r2SCAN meta-GGA predicts that ordered Mg₀.₅Hg₀.₅S (space group P-4m2, No. 115) (at 1 GPa) has a computed band gap of 1.56 eV.
DFT (PBEsol) gives LiZn₂ScSe₄ (lithium zinc scandium selenide) (space group I-42m, No. 121) (at 1 GPa) a lowest optical phonon at the zone centre (negative if imaginary) of 59.62 cm⁻¹, a mean electronic relative permittivity of 6.470, a long-wavelength refractive index (mean over directions) of 2.544 and a birefringence (extraordinary less ordinary index) of 0.074.
r2SCAN meta-GGA gives FrNiH (francium nickel hydride) (space group Cmcm, No. 63) (remark: without LO-TO splitting) a top optical phonon of 1494 cm⁻¹.
HSE06 hybrid DFT gives CuTiGe (space group I4/mmm) an energy of formation of -0.49 eV per atom.
HSE12s+SOC gives the Pt-Ag-Ga compound PtAgGa₆ (space group P-6m2, No. 187) a volume of 17.6 Å³ per atom.
rev-vdW-DF2 gives PtSSnTe₃ (space group P3m1, No. 156) an energy of formation of -0.28 eV per atom.
SevenNet-l3i5 (machine-learned potential) gives BaCoCuP₂ (barium cobalt copper phosphide) (space group I-4m2, No. 119) an energy of formation of -0.68 eV per atom.
PBEsol+D3(BJ) predicts that ClH₃O (space group R3m, No. 160) has a highest zone-centre vibration of the computed cell of 2880 cm⁻¹.
rev-vdW-DF2 gives Ni6HfAl (space group P-6m2) a computed band gap of 0.00 eV.
vdW-DF-cx predicts that HfZrMo₂Si₂ (hafnium zirconium molybdenum silicide) (space group I4mm, No. 107) has a density of states within about 0.2 eV of the Fermi level of 0.564 states/eV per atom.
r2SCAN meta-GGA predicts that HNPb₂ (space group P-3m1, No. 164) has an energy of formation of 0.55 eV per atom.
HSE06 hybrid DFT predicts that the Nb-Ir-Pb compound NbIrPb (space group F-43m, No. 216) has a computed band gap of 1.42 eV.
r2SCAN+rVV10 predicts that As₂PbS₄ (space group R-3m, No. 166) has a volume of 21.8 Å³ per atom. Measurements on As2PbS4 (Pnma) find a volume of 23.16 Å³/atom (diffraction).
r2SCAN+rVV10 gives InBr2I (space group C2/m) an energy of formation of -0.64 eV per atom.
PET-OMat-S+D3(BJ) (machine-learned potential) gives CdGa4Bi4Se (space group R3m) an energy of formation of -0.02 eV per atom.
r2SCAN+SOC gives Pd9Ag2Au (space group P-3m1) a density of states within about 0.4 eV of the Fermi level of 1.017 states/eV per atom and an energy of mixing from Pd3Ag and Pd3Au in the Pm-3m structure of -3.038 meV/atom.
r2SCAN meta-GGA predicts that CsS (cesium sulfide) (space group P-6m2, No. 187) has a density of 3.454 g/cm³, a mean distance to the nearest neighbour of 2.847 Å, a lattice constant a of 5.603 Å, a lattice constant c of 5.835 Å and a mean distance from the Cs site to its 6 nearest neighbours of 3.567 Å. When CsS (Immm) is measured, the density is 3.83 g/cm³.
HSE06 hybrid DFT predicts that Cd₂Ge₂P₃Sb (space group C2, No. 5) has a mean electron mass of 0.09 electron masses.
PET-OMat-S (machine-learned potential) predicts that wurtzite InN (space group P63mc) (+3% uniaxial strain along [1-100], other dimensions held) has an energy relative to the unstrained cell of 8.613 meV/atom and a uniaxial stress, positive in tension of 5.729 GPa.
r2SCAN meta-GGA gives the La-Zn-Cd compound La₃ZnCd₂ (space group P4/mmm, No. 123) a lowest optical phonon at the zone centre (negative if imaginary) of 56.01 cm⁻¹.
r2SCAN meta-GGA gives Y2Sc2AlN5 (space group Immm) (remark: doubtful) a mean electron mass of 0.31 electron masses.
HSE06 hybrid DFT predicts that InCuS2 (space group P3m1) has a density of 5.160 g/cm³, a mean distance to the nearest neighbour of 2.368 Å, a lattice constant a of 3.779 Å, a lattice constant c of 6.310 Å and a mean distance from the In site to its 6 nearest neighbours of 2.644 Å. As measured, InCuS2 (chalcopyrite, I-42d) has a density of 4.75 g/cm³.
SOGGA predicts that Ba₃CdO₄ (barium cadmium oxide) (space group Cmmm, No. 65) has a lowest optical phonon at the zone centre (negative if imaginary) of -120.6 cm⁻¹, a mean electronic relative permittivity of 4.880 and a long-wavelength refractive index (mean over directions) of 2.209.
HSE06 hybrid DFT gives the Ta-Nb-Zn compound TaNb₆Zn (space group Pm-3, No. 200) a lowest optical phonon at the zone centre (negative if imaginary) of 89.26 cm⁻¹.